First-principles data

- Li2RhAl intermetallic in F-43m, No. 216, ε_[110] = +1.2%, uniaxial: vdW-DF atomic volume 14.2 A^3/atom; vs experiment: unstrained Li2RhAl (F-43m): volume = 13.57 Å³/atom (diffraction)
- Ti5HfCN5 in Cm, No. 8, ε_[100] = +1%, uniaxial: PET-MAD-S 1.6 (machine-learned potential) atomic volume 10.1 A^3/atom